Simulation summary

* Ca and Si co-doped wurtzite AlN (16.7% and 16.7% of cation sites, respectively), fully relaxed Al₃₂Ca₈Si₈N₄₈ supercell, one special quasi-random structure: HSE06 (remark: not checked against measurements) lattice constant a 3.182 Å, lattice constant c 5.077 Å
* sphalerite-structure GaN:Lu (4.17 at.% of cations), fully relaxed Ga₄₆Lu₂N₄₈ supercell, one special quasi-random structure: LDA (remark: not checked against measurements) lattice constant a 4.481 Å
* Y2Rh3Ge (R-3m): r2SCAN lattice constant a 5.5703 Å, lattice constant c 11.826 Å [observed: a = 5.552, c = 11.82 Å (X-ray diffraction)]
* nitrogen-doped polar orthorhombic ZrO₂ (space group Pca2_1), N on 3.12% of anion sites, compensating V_O on 1.56% of O sites, Zr₃₂O₆₁N₂ cell, film with (111) orientation at 0% equibiaxial strain: PBEsol (remark: not checked against measurements) lattice constant a 5.251 Å, lattice constant b 5.062 Å, lattice constant c 5.084 Å
* perovskite SrTiO₃ with 1 Sr replaced by La and 1 Ti by Al in a supercell of 4 formula units, lowest arrangement found, (001) film clamped to the lattice of SrMoO3, space group P1, pseudocubic axes a ≤ b: LDA (remark: not checked against measurements; for one orientation of the dopants) lattice constant a 3.919 Å, lattice constant b 3.919 Å, lattice constant c 3.764 Å, volume per formula unit 57.82 Å³, mean bond angle at the anions that join octahedra 168.2 degrees, largest deviation of a cell angle from 90° 0.1 degrees
* Zn and Ti co-doped wurtzite AlN (8.33% and 8.33% of cation sites, respectively), (0001) film, in-plane biaxial strain -2%, a single quasi-random Al₄₀Zn₄Ti₄N₄₈ configuration: PBEsol (remark: not checked against measurements) lattice constant a 3.082 Å, lattice constant c 5.065 Å
* rock salt AlN with Ge on 12.5% of the cation sites and compensating vacancies on 4.17% of the cation sites, stress-free, one quasi-random Al40Ge6N48 cell: LDA (remark: not checked against measurements) lattice constant a 4.029 Å
* wurtzite GaN doped with 8.33% In on the cation sites, (0001) film, in-plane biaxial strain -2%, a single quasi-random Ga₄₄In₄N₄₈ configuration: r2SCAN (remark: not checked against measurements) lattice constant a 3.150 Å, lattice constant c 5.281 Å
* Rh (Fm-3m), under a constant hydrostatic tension of 2 GPa: RPBE lattice constant a 3.864 Å [observed: Rh (fcc, Fm-3m) at ambient pressure: a = 3.8 Å (298 K)]
* rocksalt-structured Al₀.₈₃Sc₀.₁₇N with substitutional Ga at a cation fraction of 33.3%, fully relaxed Al₂₄Ga₁₆Sc₈N₄₈ supercell, one special quasi-random structure: r2SCAN lattice constant a 4.190 Å
* MgIn (P4/mmm): PBEsol lattice constant a 3.2166 Å, lattice constant c 4.343 Å [observed: a = 3.24, c = 4.38 Å (β'', L10, approximate composition, stable below about 300 C)]
* Nd-doped polar orthorhombic HfO₂ (Pca2₁) with Nd on 6.25% of cation sites and charge-compensating vacancies on 1.56% of O sites, fully relaxed Hf₃₀Nd₂O₆₃ supercell, one special quasi-random structure: r2SCAN (remark: not checked against measurements) lattice constant a 5.275 Å, lattice constant b 5.054 Å, lattice constant c 5.098 Å
* SrTiO₃ with the perovskite structure, (110) film clamped to the lattice of CaRuO3, space group Imm2, pseudocubic axes a ≤ b: r²SCAN+rVV10 (remark: not checked against measurements) lattice constant a 3.884 Å, lattice constant b 3.885 Å, lattice constant c 3.816 Å, volume per formula unit 57.56 Å³, mean bond angle at the anions that join octahedra 170.2 degrees, largest deviation of a cell angle from 90° 2.0 degrees
* cation-anion co-doped bulk Al₀.₆₇Sc₀.₃₃N in the graphite-like hexagonal phase (sheets held planar, Mg replacing 8.33% of cations and O replacing 8.33% of anions), fully relaxed Al₂₈Sc₁₆Mg₄N₄₄O₄ supercell, one special quasi-random structure: PBEsol (remark: not checked against measurements) lattice constant a 3.447 Å, lattice constant c 4.296 Å
* layered hexagonal (held flat) GaN with Zn on 4.17% of the cation sites and Si on 4.17% of the cation sites, stress-free, one quasi-random Ga44Zn2Si2N48 cell: r²SCAN+rVV10 (remark: not checked against measurements) lattice constant a 3.293 Å, lattice constant c 4.690 Å
* wurtzite GaN doped with 16.7% Nd on the cation sites, fully relaxed Ga₄₀Nd₈N₄₈ supercell, one special quasi-random structure: PBEsol (remark: not checked against measurements) lattice constant a 3.306 Å, lattice constant c 5.301 Å
* layered hexagonal (held flat) GaN with Gd on 8.33% of the cation sites, clamped to the wurtzite phase's (0001) plane at 0% biaxial strain, one quasi-random Ga44Gd4N48 cell: LDA (remark: not checked against measurements) lattice constant a 3.209 Å, lattice constant c 5.091 Å
* Pr-doped polar orthorhombic HfO₂ (Pca2₁) with Pr on 6.25% of cation sites and charge-compensating vacancies on 1.56% of O sites, fully relaxed Hf₃₀Pr₂O₆₃ supercell, one special quasi-random structure: r2SCAN (remark: not checked against measurements) lattice constant a 5.277 Å, lattice constant b 5.055 Å, lattice constant c 5.100 Å
* rock-salt Al₀.₇₅Sc₀.₂₅N with 18.8% Ti substitution and 6.25% compensating cation vacancies (both per cation site), fully relaxed Al₂₄Sc₁₂Ti₉N₄₈ supercell, one special quasi-random structure: PBEsol (remark: not checked against measurements) lattice constant a 4.208 Å
* ZrO₂:(La,F) in the polar Pca2₁ phase, 12.5% cation-site La and 6.25% anion-site F, fully relaxed Zr₂₈La₄O₆₀F₄ supercell, one special quasi-random structure: r²SCAN+rVV10 (remark: not checked against measurements) lattice constant a 5.343 Å, lattice constant b 5.138 Å, lattice constant c 5.191 Å
* Hf-doped wurtzite Al₀.₇₅Sc₀.₂₅N with Hf on 12.5% of cation sites and charge-compensating vacancies on 4.17% of cation sites, fully relaxed Al₂₈Sc₁₂Hf₆N₄₈ supercell, one special quasi-random structure: HSE06 (remark: not checked against measurements) lattice constant a 3.335 Å, lattice constant c 4.830 Å
* Y₄C₅ (No. 55), axis convention c < a < b: r2SCAN lattice constant a 6.590 Å, lattice constant b 11.964 Å, lattice constant c 3.673 Å
* Ga–Sc co-doped polar o-phase Hf₀.₅Zr₀.₅O₂ (Pca2_1) with Ga on 6.25% and Sc on 6.25% of cation sites, compensated by vacancies on 3.12% of O sites, fully relaxed Hf₁₄Zr₁₄Ga₂Sc₂O₆₂ supercell, one special quasi-random structure: HSE06 (remark: not checked against measurements; the polar phase is strongly distorted; a more distorted form of the stress-free polar phase is lower) lattice constant a 5.255 Å, lattice constant b 5.043 Å, lattice constant c 5.072 Å
* (Zn, F) co-doped rutile TiO₂ with 1 Zn replacing Ti and 2 F replacing O in 8 formula units, lowest-energy configuration found, zero stress, space group C2/m, axes of the ideal rutile cell with a ≤ b: PBEsol (remark: not checked against measurements) lattice constant a 4.624 Å, lattice constant b 4.624 Å, lattice constant c 2.955 Å, volume per formula unit 31.58 Å³, largest deviation of a cell angle from 90° 1.6 degrees